Calculated properties

We ran PBE on Sn2SeTe (R-3m) and found that its GH is 28.46 GPa, its polycrystalline Young's modulus (Hill) is 70.44 GPa, its c11 is 80.99 GPa, its c12 is 21.37 GPa, its c13 is 32.74 GPa and its c33 is 66.78 GPa.

We ran r2SCAN on wurtzite aluminum nitride and found that its lowest q = 0 optical phonon frequency ν_opt (minus sign if imaginary) is 250.3 cm-1.

We ran PBEsol on tetragonal Ga6ZnSiN8 (P-42m) ([110], [001] shear strain component = +2.4%) and found that its average nearest-neighbour interatomic distance is 1.867 Å, its shortest center-to-vertex distance in the Si coordination polyhedron is 1.768 Å and its distance from Si to its farthest first-shell neighbor is 1.779 Å.

When PdNiGe2 (Pmn21) is calculated with PBE, the lattice parameter a is 3.554 Å, the b lattice parameter is 5.629 Å, the c is 6.098 Å, the calculated density is 8.450 g/cc, the average nearest-neighbour interatomic distance is 2.440 Å and the shortest center-to-vertex distance in the Pd coordination polyhedron is 2.430 Å.

When NaNbS2 (P63/mmc) is calculated with PET-OMAD-S (machine-learned potential), the GH is 47.89 GPa, the polycrystalline Young's modulus (Hill) is 119.5 GPa, the c11 is 164.3 GPa, the c12 is 66.31 GPa, the c13 is 34.05 GPa and the c33 is 127.6 GPa.

We ran PBE on monoclinic Ni2Pt2GeSi3 (Pm) (+2% biaxial strain parallel to (100)) and found that its density of states within about 0.2 eV of the Fermi energy is 0.293 states/eV per atom, its energy difference ΔE with respect to the unstrained lattice is 8.006 meV atom⁻¹ and its average in-plane stress (tensile positive) is 4.383 GPa.

When tetragonal In3P2As (I-4m2) is calculated with PET-OMAD-S (machine-learned potential), the lowest q = 0 optical phonon frequency ν_opt (minus sign if imaginary) is 55.14 cm-1.

We ran r2SCAN on monoclinic hafnium titanate (Pc) (remark: doubtful: it includes the strain energy of another functional's geometry) and found that its enthalpy of formation is -3.63 eV/atom. In the lab, HfTiO4 (orthorhombic alpha-PbO2 type, disordered, Pbcn) shows a formation enthalpy of -2034 kJ/mol (powder, 298 K, oxide-melt solution calorimetry with tabulated oxide enthalpies).

We ran PBEsol on trigonal TiZrHfN3 (P3m1) (uniaxial ε_[11-20] = +2.4%, ε⊥ = 0) and found that its average nearest-neighbour interatomic distance is 2.189 Å, its shortest center-to-vertex distance in the N coordination polyhedron is 2.137 Å and its distance from N to its farthest first-shell neighbor is 2.311 Å.

When PtTe (R-3m) (-1% biaxial strain in the (0001) plane) is calculated with PBE+D3(BJ), the ε⊥ (normal to the (0001) plane) is 1.315 %.

We ran HSE06@PBE on wurtzite gallium nitride (P63mc) and found that its theoretical energy gap is 2.92 eV. When it is measured, the band gap is 3.4 eV (wurtzite, optical).

We ran LDA on orthorhombic Sn4Pt (Ccce) and found that its lattice parameter a is 6.377 Å, its b lattice parameter is 11.29 Å, its c is 6.371 Å, its calculated density is 9.703 g/cc, its average nearest-neighbour interatomic distance is 2.772 Å and its shortest center-to-vertex distance in the Pt coordination polyhedron is 2.772 Å. When Sn4Pt (Ccce) is measured, a = 6.419 Å (298 K, Bond X-ray diffractometry, on the paper's own axes).